[HSE06@PBE] As₃Ga₈P₅ (Pm), under biaxial strain of +1% in the (100) plane: computed smallest valence-to-conduction band gap at the same k-point = 1.609 eV
[GLLB-SC] B₆Sb (R-3m): direction-averaged hole mass m_h (harmonic mean) = 0.514 m_e
[GGA-PBE] Mg5CdO6 (C2/m): computed E_g = 2.76 eV
[HSE06@PBE] In2AlGaP3As (Pmm2), at 2 GPa: computed smallest valence-to-conduction band gap at the same k-point = 1.735 eV
[DFT-LDA] Cs2LiInCl6 (R-3m): formation enthalpy = -1.88 eV atom⁻¹
[PBE+U] Au₂Eu₂In (P4/mbm): cell volume per atom = 27.7 A^3/atom
[WC] β-CoGa, under uniaxial strain of -0.8% in the [111] direction: computed E_g = 0.00 eV
[HSEsol] TiSiO4 (Cmmm): computed E_g = 2.54 eV
[GGA-PBEsol] AlGaIn₂Se₆ (R3): unit-cell edge length a = 6.654 Å, unit-cell edge length c = 18.05 Å, D_calc = 5.760 g cm⁻³, average nearest-neighbour interatomic distance = 2.573 Å, minimum first-shell distance around Ga = 2.560 Å, maximum first-shell bond length around gallium = 2.624 Å
[GGA-PBEsol] ZnNi2O4 (Fd-3m), +2% biaxial strain in the (111) plane: density of electronic states g(E) within roughly 0.4 eV on either side of the Fermi level = 0.535 states/eV per atom, spin polarization ratio near the Fermi energy = 79.94 %, largest atomic spin magnetic moment = 0.849 Bohr magnetons, E_strained − E_unstrained = 7.086 meV per atom, mean in-plane stress (negative in compression) = 5.957 GPa
[SCAN] Mg4TiSiO8 (F-43m): cell volume per atom = 9.9 A^3/atom
[TPSS] MgO₂Zn (Cm), under uniaxial strain of -2.4% in the [010] direction (remark: doubtful): direction-averaged hole mass m_h (harmonic mean) = 0.872 m_e
[GGA-PBEsol] CuGaAl (Pmmm): cell volume per atom = 16.0 A^3/atom
[r2SCAN+SOC] HfMo₄N₆Zr (P312), under biaxial strain of -1% in the (0001) plane: density of electronic states g(E) within roughly 0.4 eV on either side of the Fermi level = 0.295 states/eV per atom
[PET-OMat-S (machine-learned potential)] Au₃Cu₅Sn₈ (Pm): minimum optical phonon frequency ω_min at the Γ point (imaginary modes negative) = 37.66 cm^-1
[GGA-PBE] Ga₃La₂Mn (P6₃/mmc): computed band gap on the k-point mesh, which may exceed the true gap (0 if below 0.1 eV) = 0.00 eV
[DFT-LDA] O₆PbSnSrTi (I-4), biaxially strained by +1.5% in the (100) plane, cell otherwise fixed: direction-averaged hole mass m_h (harmonic mean) = 1.232 m_e, E_strained − E_unstrained = 6.754 meV per atom, mean in-plane stress (negative in compression) = 5.951 GPa
[HSE06@PBE] MgO₃Si ilmenite, under uniaxial strain of +1% in the [0001] direction: computed smallest valence-to-conduction band gap at the same k-point = 8.056 eV; vs experiment: unstrained MgO3Si (enstatite, Pbca): band gap 8.8 eV (300 K, normal-incidence specular reflectance)
[r2SCAN meta-GGA] CdMnO₂ (R-3m), at a pressure of 5 GPa: computed E_g = 0.00 eV
[DFT-LDA] N₁₁Na₃V₆ (P4bm), under uniaxial strain of -3% in the [100] direction: computed smallest valence-to-conduction band gap at the same k-point = 1.195 eV
[PBE+U] LiMnO₂ (P-1): magnetic moment = 0.00 μB per atom
[GGA-PBEsol] MnCoGeSi (P21) (remark: doubtful): density of electronic states g(E) within roughly 0.2 eV on either side of the Fermi level = 0.911 states/eV per atom, spin polarization ratio near the Fermi energy = -13.25 %
[GFN1-xTB (tight binding)] alpha-Sn (Fd-3m), -0.8% uniaxial strain along [001]: cell volume per atom = 34.4 A^3/atom; vs experiment: unstrained Sn (Fd-3m): volume 34.19 Å³/atom (diffraction)
[GGA-PBE] O₆Si₂Sn (C2), under biaxial strain of -2.4% in the (010) plane: unit-cell edge length a = 9.131 Å, lattice parameter b = 5.002 Å, unit-cell edge length c = 5.623 Å, D_calc = 3.503 g cm⁻³, average nearest-neighbour interatomic distance = 1.674 Å, minimum first-shell distance around Si = 1.635 Å
[HSE06@PBE] GaN, under biaxial strain of +1.6% in the (10-10) plane: computed E_g = 2.63 eV; vs experiment: unstrained GaN (P63mc): band gap 3.39 eV (300 K)
[PET-MAD-S 1.6 (machine-learned potential)] O₂Sn (Fd-3m): cell volume per atom = 28.4 A^3/atom; vs experiment: O2Sn (P42/mnm): volume 11.92 Å³/atom (diffraction)
[MACE-MPA-0 (machine-learned potential)] MnZnO2 (P3m1), +0.8% uniaxial strain along [1-100] (remark: not the ground state): E_strained − E_unstrained = 0.226 meV per atom, uniaxial tensile stress (negative in compression) = 0.683 GPa
[PBE+rVV10L] CuO₃PbSr (Imm2), at the lattice parameters of BaSrCuO₃: computed E_g = 0.00 eV
[GGA-PBEsol] BaNi₂P₂ (I4/mmm), under biaxial strain of +1% in the (001) plane: density of electronic states g(E) within roughly 0.2 eV on either side of the Fermi level = 0.724 states/eV per atom, E_strained − E_unstrained = 1.155 meV per atom, mean in-plane stress (negative in compression) = 1.042 GPa
[GGA-PBE] CoINiP (P3m1): D_calc = 5.448 g cm⁻³, average nearest-neighbour interatomic distance = 2.237 Å, unit-cell edge length a = 3.713 Å, unit-cell edge length c = 7.035 Å, mean distance d_avg of the 4 nearest atoms from the I site = 2.560 Å
[PET-OMat-S (machine-learned potential)] AgC₂FeO₆ (R-3) (remark: not the ground state): C44 = 17.42 GPa
[GGA-PBE] nickeline (AsNi): cell volume per atom = 14.5 A^3/atom; vs experiment: volume 14.07 Å³/atom (diffraction)